Computed values

Crystal	Symmetry	Case	lab value	Method	Remark	Result
Al3PAs2	No. 44	-	-	DFT (PBE)	doubtful	average electron effective mass 0.32 m₀
TlTiV2F10	No. 43	-	-	PBE+U	-	maximum site-projected spin moment 2.100 Bohr magnetons
Sn2CSi	No. 156	+2.4% uniaxial strain along [0001], other dimensions held	-	DFT (PBE)	-	average nearest-neighbor distance 2.349 angstrom; minimum first-shell distance around Si 2.535 angstrom; maximum distance from Si to its first-shell neighbors 2.687 angstrom
Ti4CN	No. 119	+1% uniaxial strain along [100]	-	PET-MAD-S 1.6 (machine-learned potential)	-	average volume per atom 13.0 A^3/atom
GeS	No. 63	-	GeS (phase not stated): band gap = 1.65 eV (direct)	HSE06@PBE	-	theoretical VBM–CBM gap 0.85 eV
V2GeSn	P3m1	-	-	PET-OMat-S (machine-learned potential)	-	formation energy 0.33 eV per atom
Hg2Ga	No. 189	-	-	PET-OMat-S (machine-learned potential)	-	Hill shear modulus 2.33 GPa; Young's modulus E in the Hill approximation 6.80 GPa; C11 33.37 GPa; C12 29.71 GPa; C13 25.26 GPa; C33 25.80 GPa
GaAlAs2	P3m1	+1% biaxial strain in the (0001) plane	-	HSE06@PBE	-	theoretical smallest direct gap 1.283 eV
WAl4	No. 8	+1% uniaxial strain along [001], other dimensions held	-	r2SCAN meta-GGA	-	average nearest-neighbor distance 2.613 angstrom; minimum first-shell distance around Al 2.544 angstrom; maximum distance from Al to its first-shell neighbors 3.350 angstrom
AlN	-	freestanding sheet, +0.8% biaxial strain in its plane	-	DFT (PBE)	without LO-TO splitting	top zone-centre optical mode 826 1/cm
Na3Bi	No. 225	-	Na3Bi (P63/mmc): band gap = 0.36 eV (film, 1 layer, 5 K, scanning tunnelling spectroscopy)	DFT (PBEsol)	-	theoretical VBM–CBM gap 0.00 eV
In3Ga3Al2P8	P3m1	-	-	PET-OMat-S (machine-learned potential)	without LO-TO splitting	top zone-centre optical mode 438 1/cm
HfZrGe2O8	No. 82	-	-	GW (G₀W₀@PBE)	-	theoretical VBM–CBM gap 5.76 eV
MgCd3MnO6	No. 167	-	-	PBE+U	-	formation energy -1.74 eV per atom
CdCl2	No. 166	+1.5% uniaxial strain along [1-100], other dimensions held	-	PBE+D3(BJ)	-	average nearest-neighbor distance 2.656 angstrom; minimum first-shell distance around Cd 2.656 angstrom; maximum distance from Cd to its first-shell neighbors 2.673 angstrom
ZrTiS4	P-3m1	+1% biaxial strain in the (0001) plane	-	PBE+D3(BJ)	-	strain energy per atom 1.565 meV atom⁻¹; average in-plane stress (tensile positive) 1.611 GPa